- MoNb2Al [Fm-3m]: PET-OMat-S (machine-learned potential) cell volume per atom 17.0 Å^3/atom
- BiIrTi6 [Pm-3], under 1.5 GPa: HSE06 hybrid DFT cell volume per atom 16.6 Å^3/atom
- ZnPdLa2Sb2O2 [P-4m2]: WC cell volume per atom 20.5 Å^3/atom
- Co4VGe6 [I-42m]: PET-OMat-S (machine-learned potential) cell volume per atom 14.7 Å^3/atom
- CdO [Fm-3m], +0.75% uniaxial strain along [001]: PET-OMAD-S (machine-learned potential) cell volume per atom 13.0 Å^3/atom [lab value: unstrained CdO (Fm-3m): volume 12.95 Å³/atom (diffraction)]
- Zr8Au4Zn3Hg [Immm]: MACE-MPA-0 (machine-learned potential) cell volume per atom 19.7 Å^3/atom
- Sc2IrNi2Pt [C2/m]: r2SCAN meta-GGA cell volume per atom 15.1 Å^3/atom
- Ga2Hf3 [P4/mbm]: DFT (PBEsol) cell volume per atom 18.7 Å^3/atom
- PbSb2O6-type NiSb2O6, under 6 GPa: PET-OMat-S (machine-learned potential) cell volume per atom 11.4 Å^3/atom
- Sn2Pt3NiLa4 [Cm], (010)-plane biaxial strain: -1%: r2SCAN meta-GGA cell volume per atom 24.5 Å^3/atom
- Ta2VScO8 [P2], (001)-plane biaxial strain: +3%: PET-OMat-S (machine-learned potential) cell volume per atom 12.1 Å^3/atom
- spinel Ti2ZnO4: GFN1-xTB (tight binding) cell volume per atom 10.1 Å^3/atom
- MnTlCsCl4Br2 [I-4m2]: r2SCAN meta-GGA cell volume per atom 29.3 Å^3/atom
- MoCdF6 [R-3]: DFT (PBEsol) cell volume per atom 14.9 Å^3/atom
- ordered Sr0.5Ca0.5Cu2O2 [I-4m2]: HSE06 hybrid DFT cell volume per atom 14.1 Å^3/atom
- Ga5Ru2Sr [Immm]: DFT (PBEsol) cell volume per atom 18.2 Å^3/atom